1. filled skutterudite LaFe$_4$Sb$_{12}$: BLYP spin moment of Fe 0.38 μB
2. Mo3Sb7 (Im-3m): r2SCAN+D3 spin moment of Mo 0.00 μB
3. dolomite CaMg(CO$_3$)$_2$: revPBE lattice constant a 4.895 Å, lattice constant c 16.525 Å [experiment: a = 4.803 Å (dolomite, single crystal, X-ray diffraction)]
4. orthorhombic sodium zinc tin sulfide Na$_2$ZnSn$_2$S$_6$ (Fdd2, no. 43), lattice parameters and atomic positions from r2SCAN+rVV10: QSGW calculated band gap 4.01 eV [experiment: band gap = 2.71 eV (orthorhombic)]
5. 1T-NiTe2 (P-3m1): PBE+U longitudinal speed of sound 3.15 km/s, transverse speed of sound 1.51 km/s, Debye temperature 162 K
6. spinel CdCr$_2$O$_4$, DFT+U geometry obtained with the r2SCAN functional: r2SCAN+U with independent particles and HSE06's gap electronic permittivity 4.36 [experiment: electronic permittivity = 4.6 (cubic spinel, single crystal, infrared reflectivity fit)]
7. tetragonal zinc arsenide Zn$_3$As$_2$ (P4$_2$/nmc, no. 137): PBEsol formation energy -0.09 eV/atom [experiment: formation enthalpy = -136 kJ/mol]
8. hexagonal holmium boride HoB$_2$ (P6/mmm, no. 191): MS2 volume 11.6 Å³/atom [experiment: volume = 11.85 Å³/atom (diffraction)]
9. cubic Fe$_3$O$_4$: r2SCAN+D4 formation energy -1.69 eV/atom [experiment: formation enthalpy = -1117 kJ/mol (cubic, 293 K)]
10. hexagonal CuS: vdW-DF2 (remark: the same as without the splitting, since it is a metal in vdW-DF2) highest phonon at Γ with LO-TO splitting 376 cm⁻¹
11. alpha-BiB3O6 (C2): HSE06, corrected for spin-orbit coupling calculated band gap 4.93 eV [experiment: band gap = 4.55 eV (single crystal)]
12. wolframite-type MnO$_4$W: r2SCAN lattice constant a 4.777 Å, lattice constant b 5.749 Å, lattice constant c 4.981 Å, cell angle β 91.04 degrees [experiment: a = 4.824, b = 5.75, c = 4.99 Å (on the paper's own axes)]